First-principles data

Measurements on AuBr3 (P21/c) at ambient pressure find a volume of 30.66 Å³/atom (diffraction). Within LDA, triclinic AuBr$_{3}$ (P$\bar{1}$, triclinic) (3 GPa) is found to have a volume of 24.3 Å3/atom.
monoclinic Y$_{2}$Se$_{3}$ (C2/m, monoclinic) was studied in r2SCAN (remark: doubtful), where its electron band mass equals 0.41 m_e.
Within PET-MAD-S 1.6 (machine-learned potential), Rb2CaF4 (I4/mmm) is found to have an elastic stiffness coefficient c$_{44}$ of 14.09 GPa, a VRH Poisson's ratio of 0.285, a polycrystalline longitudinal sound velocity of 4.451 km s⁻¹, a transverse sound velocity v$_{t}$ of the polycrystalline aggregate of 2.441 km s⁻¹ and a θ$_{D}$^el of 300.4 K.
Within LDA, trigonal Sn$_{2}$GeSe$_{3}$ (P3m1, trigonal) (-0.8% (11$\bar{2}$0) biaxial strain) is found to have a strain-induced change in total energy of 1.572 meV atom⁻¹ and a mean biaxial stress (tension positive) of -0.551 GPa.